With DFT (PBEsol), we obtain for PtNO₂F₆ [Cmmm] a magnetic moment of 0.09 μB per atom.

Calculations on the Co-Ag-Cu compound CoAg₂Cu [P4/mmm] with DFT (r2SCAN) yield a magnetic moment of 0.49 μB per atom.

Calculations on the Co-Ni-Ag compound Co₂Ni₃Ag [P4/mmm] (+0.75% isotropic strain within the (001) plane) with DFT (r2SCAN) yield a magnetic moment of 0.99 μB per atom.

With DFT (PBEsol), we obtain for Mn₂SnS₄ (manganese tin sulfide) [Cmmm] ([010], [100] shear strain component = +0.75%) a magnetic moment of 0.00 μB per atom.

With vdW-DF, we obtain for the Mn-Co-Al compound MnCoAl [P4/nmm] a magnetic moment of 0.50 μB per atom.

Calculations on Nb2V2Au3 [P3m1] with DFT (r2SCAN) (remark: not the ground state; doubtful) yield a magnetic moment of 0.21 μB per atom.

Calculations on ordered EuCuSi₀.₅Ge₀.₅ [P6̄m2] with HISS (remark: doubtful: it relaxed to a cell whose proportions differ from the given one's by over 8%) yield a magnetic moment of 2.33 μB per atom.

With DFT (LDA), we obtain for L12 Ni₃Co [Pm3̄m] a magnetic moment of 0.89 μB per atom. As measured, Ni3Co (alloy, Fm-3m) has a saturation moment per atom of 0.9625 μB (magnetic induction).

With DFT (r2SCAN), we obtain for the Cr-Pt-Ni compound CrPt₂Ni₂ [C2/m] (remark: not the ground state) a magnetic moment of 0.93 μB per atom.

With DFT (LDA), we obtain for RuSeF [P3m1] (fixed RuSF cell) a magnetic moment of 0.32 μB per atom.

With DFT (LDA), we obtain for the Mn-Ga compound MnGa₄ [Im3̄m] (-1% isotropic strain within the (111) plane) a magnetic moment of 0.00 μB per atom.

Calculations on TaPdNi2Ge2 [P4mm] with rMS-RPBEl yield a magnetic moment of 0.11 μB per atom.